Computed values

Calculations on a substitutional In impurity at the Cd site (site 1 of 4) in HgCd<sub>4</sub>S<sub>4</sub>Se (space group P1) (1 out of 12) with r2SCAN yield a lattice constant a of 4.221 Å, a cell parameter along the b axis of 5.954 Å, a lattice constant c of 11.15 Å, a ⟨d<sub>NN</sub>⟩ (dopant site, 4-fold coordination) of 2.552 Å and a volumetric strain based on volume per atom of 1.210 %.
With r2SCAN, we obtain for AlW<sub>2</sub>NbN<sub>4</sub> (space group P3m1) a lattice constant a of 3.017 Å, a lattice constant c of 11.90 Å, a ρ of 9.618 g/cm^3, a mean nearest-neighbor separation of 1.926 Å and a minimum interatomic distance of 1.834 Å.
Calculations on a substitutional Pb impurity at the In site in wurtzite InAs (1 out of 24) with r2SCAN yield a lattice constant a of 4.330 Å, a lattice constant c of 7.095 Å and a volumetric strain based on volume per atom of 1.120 %.
Calculations on tetragonal FeSi<sub>2</sub> with r2SCAN yield a lattice constant a of 2.680 Å and a lattice constant c of 5.109 Å. Experimentally, it has a = 2.69, c = 5.09 Å (α).
Calculations on a substitutional Ag impurity at the Ru site in Sn<sub>2</sub>Ru (space group I4/mcm) (1 out of 8) with PBEsol yield a lattice constant a of 6.419 Å, a lattice constant c of 5.693 Å, a ⟨d<sub>NN</sub>⟩ (dopant site, 10-fold coordination) of 2.872 Å and a volumetric strain based on volume per atom of 1.643 %.
Calculations on InGa2Al5N8 (space group P3m1) with r2SCAN yield a lattice constant a of 3.173 Å and a lattice constant c of 20.65 Å.
Calculations on a (110) film of ThSe (about 10 Å thick) with PBEsol yield a lattice constant a of 3.605 Å, a cell parameter along the b axis of 5.099 Å, a mean nearest-neighbor separation of 3.072 Å and a thickness d from the bottommost to the topmost atom of 7.629 Å.
Calculations on a substitutional Ag impurity at the Cu site (site 1 of 2) in GaCu<sub>3</sub>Hf<sub>2</sub> (space group Fmmm) (x_Ag = 5.56%) with r2SCAN (remark: doubtful: the cells may differ in a second way, such as a distortion that only some of them made, so their differences needn't come from the stated change) yield a lattice constant a of 6.038 Å, a cell parameter along the b axis of 8.456 Å, a lattice constant c of 14.69 Å, a ⟨d<sub>NN</sub>⟩ (dopant site, 3-fold coordination) of 2.515 Å and a volumetric strain based on volume per atom of 0.897 %.
Calculations on Hf<sub>9</sub>SeS<sub>17</sub> (space group R3m) with HSE06+D3 yield a lattice constant a of 10.87 Å and a lattice constant c of 18.18 Å.
Calculations on Föppl-structure LiO with r2SCAN yield a lattice constant a of 3.112 Å and a lattice constant c of 7.595 Å. Experiment gives LiO (P63/mmc) a = 3.164, c = 7.724 Å (diffraction).
Calculations on a substitutional Pb impurity at the Zn site in zinc-blende ZnS (space group F-43m) (1 out of 16) with r2SCAN yield a lattice constant a of 5.459 Å, a ⟨d<sub>NN</sub>⟩ (dopant site, 4-fold coordination) of 2.756 Å and a volumetric strain based on volume per atom of 3.958 %.
With r2SCAN, we obtain for a substitutional Pb impurity at the Ga site in GaIn<sub>3</sub>NAs<sub>3</sub> (space group P1) (1 out of 4) a lattice constant a of 4.088 Å, a cell parameter along the b axis of 7.033 Å, a lattice constant c of 7.096 Å, a ⟨d<sub>NN</sub>⟩ at the dopant site of 2.321 Å and a volumetric strain based on volume per atom of 2.643 %.
Calculations on a substitutional In impurity at the Al site in G-phase Al<sub>12</sub>Mn (1 out of 24) with r2SCAN yield a lattice constant a of 7.468 Å, a ⟨d<sub>NN</sub>⟩ (dopant site, 11-fold coordination) of 2.852 Å and a volumetric strain based on volume per atom of 2.006 %.
With r2SCAN, we obtain for Al<sub>2</sub>CuNi<sub>2</sub>Pt (space group P4mm) a lattice constant a of 2.907 Å, a lattice constant c of 8.740 Å, a ρ of 9.664 g/cm^3, a mean nearest-neighbor separation of 2.477 Å and a minimum interatomic distance of 2.418 Å.
With PBEsol, we obtain for CdLi<sub>4</sub>N<sub>2</sub> (space group C2/m) a lattice constant a of 6.232 Å, a cell parameter along the b axis of 3.597 Å, a lattice constant c of 7.119 Å, a ρ of 3.660 g/cm^3, a mean nearest-neighbor separation of 2.042 Å and a mean separation ⟨d⟩ between cadmium and its 2 closest neighbors of 2.066 Å.
With PBEsol, we obtain for a substitutional Pa impurity at the U site in AgUBa<sub>3</sub>S<sub>6</sub> (space group R-3c) (1 out of 4) a lattice constant a of 12.11 Å, a lattice constant c of 13.70 Å, a ⟨d<sub>NN</sub>⟩ (dopant site, 6-fold coordination) of 2.617 Å and a volumetric strain based on volume per atom of 0.291 %.
Calculations on a substitutional vanadium impurity at the Ti site (next to 2 As and 10 Ti) in Ti<sub>3</sub>As (space group I-4) (1 out of 24) with r2SCAN yield a lattice constant a of 10.13 Å, a lattice constant c of 5.064 Å, a ⟨d<sub>NN</sub>⟩ (dopant site, 12-fold coordination) of 2.906 Å and a volumetric strain based on volume per atom of -0.726 %.
Calculations on CaP<sub>2</sub> (space group P2<sub>1</sub>/m) with r2SCAN yield a lattice constant a of 4.299 Å, a cell parameter along the b axis of 3.489 Å, a ρ of 2.768 g/cm^3, a mean nearest-neighbor separation of 2.495 Å and a mean separation ⟨d⟩ between phosphorus and its 2 closest neighbors of 2.268 Å.
Calculations on a substitutional Fe impurity at the Mn site in Ir<sub>7</sub>Mn<sub>4</sub>Ge<sub>6</sub> (space group Im-3m) (1 out of 8) with r2SCAN (remark: not the ground state) yield a lattice constant a of 8.034 Å, a ⟨d<sub>NN</sub>⟩ (dopant site, 12-fold coordination) of 2.843 Å and a volumetric strain based on volume per atom of -0.150 %.
With r2SCAN, we obtain for a substitutional Si impurity at the Sb site (site 3 of 3) in In<sub>6</sub>AsSb<sub>5</sub> (space group P-1) (1 out of 10) a lattice constant a of 4.208 Å, a cell parameter along the b axis of 7.350 Å, a lattice constant c of 11.20 Å, a ⟨d<sub>NN</sub>⟩ (dopant site, 6-fold coordination) of 2.840 Å and a volumetric strain based on volume per atom of -2.022 %.
Calculations on AgGaS2 (space group Pna21) with HSE06 yield a lattice constant a of 6.673 Å, a cell parameter along the b axis of 8.076 Å, a lattice constant c of 6.488 Å, a ρ of 4.592 g/cm^3, a mean nearest-neighbor separation of 2.350 Å and a mean separation ⟨d⟩ between sulfur and its 4 closest neighbors of 2.430 Å. As measured, AgGaS2 (I-42d) has a density of 4.58 g/cm³. As measured, AgGaS2 (Pna21) has a = 6.577, b = 8.066, c = 6.451 Å (nanostructure, powder XRD, on the paper's own axes).
Calculations on Zr2N2Te (space group P63/mmc) with r2SCAN yield a lattice constant a of 3.705 Å, a lattice constant c of 14.09 Å, a ρ of 6.704 g/cm^3, a mean nearest-neighbor separation of 2.347 Å and a minimum interatomic distance of 2.159 Å.
With r2SCAN, we obtain for La2Pt4AlGe3 (space group P-4m2) a lattice constant a of 4.359 Å and a lattice constant c of 10.22 Å.
With r2SCAN, we obtain for BiPdMg<sub>4</sub> (space group C2/c) a lattice constant a of 8.079 Å, a cell parameter along the b axis of 12.68 Å and a lattice constant c of 5.614 Å.